Calculated properties

MoFe2B4 in Immm was studied in PBEsol, where its DOS near EF (about ±0.2 eV) equals 0.534 states/eV per atom, its spin polarization near EF equals -61.97 % and its maximum local spin moment equals 0.716 Bohr magnetons.
Within LDA, hexagonal TaWS2Se2 in P-6m2 (-0.8% strain applied along the [11-20] axis) is found to have a DOS near EF (about ±0.2 eV) of 0.462 states/eV per atom.
tetragonal LuFe2B2 in I4/mmm was studied in r2SCAN+rVV10, where its DOS near EF (about ±0.2 eV) equals 0.305 states/eV per atom, its spin polarization near EF equals 21.57 % and its maximum local spin moment equals 1.872 Bohr magnetons.
cubic PbSrRu2O6 in Fm-3m was studied in PBEsol, where its DOS near EF (about ±0.2 eV) equals 0.507 states/eV per atom, its spin polarization near EF equals 13.83 % and its maximum local spin moment equals 1.131 Bohr magnetons.
NiAs-type PtBi in P6_3/mmc was studied in r2SCAN, where its DOS near EF (about ±0.2 eV) equals 0.439 states/eV per atom and its mean Fermi velocity ⟨vF⟩ equals 9.347 10⁵ m/s.
rhombohedral LiHN2O6 in R32 was studied in PBE (remark: doubtful), where its DOS near EF (about ±0.2 eV) equals 0.483 states/eV per atom.
Within WC, CuInO2 in R3m is found to have a DOS near EF (about ±0.2 eV) of 0.387 states/eV per atom and a mean Fermi velocity ⟨vF⟩ of 1.859 10⁵ m/s.
Within r2SCAN+rVV10, 1T-RhTe2 in P-3m1 (ε_biax = -2.4% in the (0001) plane) is found to have a DOS near EF (about ±0.2 eV) of 0.480 states/eV per atom, a mean Fermi velocity ⟨vF⟩ of 6.670 10⁵ m/s, an energy relative to the unstrained structure of 12.96 meV/atom and an average in-plane stress (tensile positive) of -3.638 GPa.
cubic IrIn in Pm-3m (ε_biax = +3% in the (001) plane) was studied in AM05, where its DOS near EF (about ±0.2 eV) equals 0.561 states/eV per atom, its mean Fermi velocity ⟨vF⟩ equals 3.880 10⁵ m/s, its energy relative to the unstrained structure equals 4.994 meV/atom and its average in-plane stress (tensile positive) equals 4.099 GPa.
orthorhombic CuAsF4 in Cmmm (at a pressure of 12 GPa) was studied in PBEsol, where its DOS near EF (about ±0.2 eV) equals 0.470 states/eV per atom, its spin polarization near EF equals -66.64 % and its maximum local spin moment equals 0.208 Bohr magnetons.
rock-salt ZrN in Fm-3m was studied in PBEsol, where its DOS near EF (about ±0.2 eV) equals 0.323 states/eV per atom and its mean Fermi velocity ⟨vF⟩ equals 10.50 10⁵ m/s.
orthorhombic Sn4Ge3Si3 in Imm2 (-1.5% strain applied along the [001] axis) was studied in PBE (remark: doubtful), where its DOS near EF (about ±0.2 eV) equals 0.074 states/eV per atom.
cubic MnAs in Fm-3m was studied in r2SCAN, where its DOS near EF (about ±0.2 eV) equals 0.294 states/eV per atom, its mean Fermi velocity ⟨vF⟩ equals 9.813 10⁵ m/s, its spin polarization near EF equals 62.92 % and its maximum local spin moment equals 4.027 Bohr magnetons. Experimentally, MnAs (P63/mmc) has an ordered moment of 3.3 μB (for Mn, at 4 K, by neutron diffraction).
Within LDA, NiAl2 in I4/mmm (+1% biaxial strain in the (001) plane, other dimensions held) is found to have a DOS near EF (about ±0.2 eV) of 0.261 states/eV per atom and a mean Fermi velocity ⟨vF⟩ of 8.199 10⁵ m/s.
Within PBEsol, 4H-Au in P6_3/mmc is found to have a DOS near EF (about ±0.2 eV) of 0.292 states/eV per atom.
GaBNAs in P3m1 was studied in rev-vdW-DF2, where its DOS near EF (about ±0.2 eV) equals 0.219 states/eV per atom.
Within RPBE, HfNiGe2 in Pmc21 (+0.5% biaxial strain in the (001) plane) is found to have a DOS near EF (about ±0.2 eV) of 0.557 states/eV per atom.
Within PBE, cubic Pd in Fm-3m is found to have a DOS near EF (about ±0.2 eV) of 2.231 states/eV per atom, a mean Fermi velocity ⟨vF⟩ of 2.781 10⁵ m/s, a shear modulus (VRH average) of 43.61 GPa, an E_Hill of 120.4 GPa, an E − E_hcp of -36.37 meV/atom and a ν_VRH of 0.381. Measurements on it find a shear modulus of 44 GPa (fcc), a Young's modulus of 112 GPa and a Poisson's ratio of 0.39 (polycrystal, 295 K).
Within PBEsol, D03 Fe3Ni (at a pressure of 9 GPa) (remark: doubtful) is found to have a DOS near EF (about ±0.2 eV) of 1.271 states/eV per atom.
Within PBE, Ta2SiGe in Pmmm is found to have a DOS near EF (about ±0.2 eV) of 0.444 states/eV per atom, a shear modulus (VRH average) of 75.36 GPa and an E_Hill of 197.1 GPa.
Sr2Ti2Sb2OF2 in I4/mmm (+0.5% biaxial strain in the (001) plane) was studied in RPBE, where its DOS near EF (about ±0.2 eV) equals 0.417 states/eV per atom, its energy relative to the unstrained structure equals 0.453 meV/atom and its average in-plane stress (tensile positive) equals 0.703 GPa.
A freestanding sheet of Ga2Se2Te (in the Sb2Se2Te lattice) was studied in LDA (remark: doubtful), where its DOS near EF (about ±0.2 eV) equals 0.549 states/eV per atom.
Within revTPSS, hexagonal MoC in P6_3/mmc is found to have a DOS near EF (about ±0.2 eV) of 0.348 states/eV per atom.
orthorhombic YGe3 in Cmcm (ε_biax = -2% in the (001) plane) was studied in r2SCAN, where its DOS near EF (about ±0.2 eV) equals 0.288 states/eV per atom, its energy relative to the unstrained structure equals 8.104 meV/atom and its average in-plane stress (tensile positive) equals -3.248 GPa.
orthorhombic ScIrPd in Imma was studied in RPBE, where its DOS near EF (about ±0.2 eV) equals 0.934 states/eV per atom.
rock-salt TiN in Fm-3m (+0.8% biaxial strain in the (111) plane) was studied in LDA, where its DOS near EF (about ±0.2 eV) equals 0.412 states/eV per atom and its mean Fermi velocity ⟨vF⟩ equals 7.145 10⁵ m/s.
WC-type MoN was studied in BLYP, where its DOS near EF (about ±0.2 eV) equals 0.610 states/eV per atom, its mean Fermi velocity ⟨vF⟩ equals 5.641 10⁵ m/s and its relative energy vs. the P63mc polymorph equals 99.18 meV/atom.
monoclinic In2Sb2AlP5 in Cm was studied in PBE, where its DOS near EF (about ±0.2 eV) equals 0.127 states/eV per atom.
Within r2SCAN+rVV10, Bi2Pd in I4/mmm (-3.6% uniaxial strain along [110]) is found to have a DOS near EF (about ±0.2 eV) of 0.400 states/eV per atom, a mean Fermi velocity ⟨vF⟩ of 8.816 10⁵ m/s and a uniaxial stress (tension positive) of -1.720 GPa.
tetragonal TiNb4Ru5 in P4/mmm (applied [001]–[100] shear of +3.6%) was studied in WC, where its DOS near EF (about ±0.2 eV) equals 1.000 states/eV per atom.
orthorhombic HfSi in Cmmm was studied in PBE, where its DOS near EF (about ±0.2 eV) equals 0.418 states/eV per atom and its mean Fermi velocity ⟨vF⟩ equals 5.397 10⁵ m/s.
Within PBE, CuScO2 in P4/mmm is found to have a DOS near EF (about ±0.2 eV) of 0.310 states/eV per atom and a mean Fermi velocity ⟨vF⟩ of 5.069 10⁵ m/s.